- ordered CaMg$_2$As$_{0.5}$P$_{1.5}$ (P$\bar{3}$m1, No. 164): HSE06 theoretical minimum direct energy gap 2.00 eV, theoretical band gap including spin-orbit coupling 1.98 eV
- GaMo$_4$Ta (Cmmm, No. 65), (001)-oriented surface: r²SCAN surface energy γ 2.44 J/m2
- Tl$_2$GeO$_3$ (P$\bar{1}$, No. 2): HSEsol magnetic moment per atom 0.00 Bohr magnetons per atom
- orthorhombic TiGd$_2$O$_5$: HSE06 volume per atom 13.9 Å^3/atom
- BiNi$_{11}$Zr$_{36}$N$_{12}$ (Pmm2, No. 25): r²SCAN volume per atom 16.4 Å^3/atom
- AlBeScSiC$_3$ (P6$_3$mc, No. 186): GW (G0W0 from r2SCAN) theoretical energy band gap 0.95 eV
- bcc tantalum metal, (211)-oriented surface: r²SCAN work function 3.94 eV [experimental value: work function = 4.45 eV ((211) face)]
- Ga$_6$CuNi$_3$ (P3m1, No. 156), helium interstitial: r²SCAN M$_{tot}$(host cell + one He atom) − M$_{tot}$(host cell) 0.00 μ_B